Computed values

DFT (PBEsol) gives Heusler LiAg2Sn (Fm-3m) (remark: without LO-TO splitting) a top zone-centre optical mode of 288 cm⁻¹. DFT (PBEsol) predicts that CsCl-type cesium bromide (Pm-3m) (pressurized to 2 GPa) (remark: without LO-TO splitting) has a top zone-centre optical mode of 91 cm⁻¹. As measured, CsBr (Pm-3m) at ambient pressure has a highest zone-centre phonon of 76.39 cm⁻¹ (measured phonon dispersion). DFT (PBEsol) predicts that strontium nitride bromide (R-3m) (remark: without LO-TO splitting) has a top zone-centre optical mode of 373 cm⁻¹. MACE-MPA-0 (machine-learned potential) predicts that ZrTaSi (Ima2) (remark: without LO-TO splitting) has a top zone-centre optical mode of 290 cm⁻¹. DFT (PBEsol) predicts that TiPdGe (F-43m) (at 20 GPa) (remark: without LO-TO splitting) has a top zone-centre optical mode of 304 cm⁻¹. DFT (PBEsol) predicts that ordered Mg0.5Zn0.5Se (R-3m) (remark: without LO-TO splitting) has a top zone-centre optical mode of 270 cm⁻¹. r2SCAN meta-GGA predicts that CaC2-type lanthanum dicarbide (pressurized to 12 GPa) (remark: without LO-TO splitting) has a top zone-centre optical mode of 1721 cm⁻¹. r2SCAN meta-GGA gives HfNbC2 (P4/mmm) (remark: without LO-TO splitting) a top zone-centre optical mode of 623 cm⁻¹. PET-OMAD-S (machine-learned potential) gives ordered Zr0.5Hf0.5O2 (I41/a) (remark: without LO-TO splitting) a top zone-centre optical mode of 691 cm⁻¹. PET-OMAD-S (machine-learned potential) gives Ta2AgAl5 (P4/mmm) (remark: without LO-TO splitting) a top zone-centre optical mode of 320 cm⁻¹. PET-OMAD-S (machine-learned potential) gives tantalum phosphide (P-6m2) (remark: without LO-TO splitting) a top zone-centre optical mode of 372 cm⁻¹. In experiments on TaP (I41md), the highest zone-centre phonon is 411 cm⁻¹ (single crystal, Raman at room temperature). AM05 gives MgGeN2 (P3m1) (remark: without LO-TO splitting) a top zone-centre optical mode of 803 cm⁻¹.